Simulation summary

Compound & Symmetry & Case & expt. & Method & Remark & Result \\
\hline
Bi2Cs5Cu & R-3m, no. 166 & - & - & r2SCAN & - & calculated smallest direct gap 1.227 eV \\
AsP & P3m1, no. 156 & isolated sheet, N = 4 layers & bulk P0.5As0.5 (alloy, Cmce): band gap 0.26 eV (absorption edge from polarised infrared reflection) & v2-sregTM & - & calculated smallest direct gap 1.111 eV \\
LaTlSSe & R3m & (11-20) surface, 6.4 Å film & - & N12-SX & - & calculated smallest direct gap 2.239 eV \\
Ge2HfTiO6 & R3m & - & - & HSE06 & - & calculated smallest direct gap 3.720 eV; hole mass (harmonic mean over directions) 1.613 m_e \\
Ga2Te5 & Cmc2_1, no. 36 & isolated sheet, N = 2 layers & Ga2Te5 (I4/m): smallest direct gap 1.36 eV (film, optical absorption corrected for scattering) & r2SCAN+D3(BJ) & - & calculated smallest direct gap 0.974 eV \\
As2Ga5N2P & R3m, no. 160 & (11-20) facet, 5.5 Å slab & - & HSEsol & doubtful: the cell's symmetry or starting geometry may have kept it from a lower structure & calculated smallest direct gap 1.213 eV \\
BrHIY & P6_3mc, no. 186 & isolated sheet, N = 4 layers & - & HISS & - & calculated smallest direct gap 4.338 eV \\
RuSe2 & Pa-3, no. 205 & (001) facet, 9.0 Å slab & - & PBEsol & - & calculated smallest direct gap 0.611 eV \\
ordered Sc0.4In0.2Al0.4N & Imm2, no. 44 & (010) facet, 8.8 Å slab & - & HSE06 & - & calculated smallest direct gap 2.731 eV \\
PtSe2 & R-3m & - & - & HSEsol & - & calculated smallest direct gap 1.411 eV \\
KAuCl2 & C2/m & - & - & PBEsol & - & calculated smallest direct gap 3.916 eV \\
CaSn2Te3 & - & (001) film, about 13 Å thick ({110} on the underlying cubic axes) & - & HSE06 & - & calculated smallest direct gap 0.720 eV \\
ordered Cs0.2K0.8H & C2/m, no. 12 & - & - & r2SCAN+SOC & - & calculated smallest direct gap 3.369 eV \\
In5AlAs6 & P31m & (10-10) surface, 12.7 Å film & - & HSE06 & - & calculated smallest direct gap 1.494 eV \\
half-Heusler RhSbTh & - & (110) facet, 11.7 Å slab & - & TASK & - & calculated smallest direct gap 0.448 eV \\
Cu2HfS3 & P2_1/m, no. 11 & (100) facet, 18.1 Å slab & - & HSE06 & - & calculated smallest direct gap 1.466 eV \\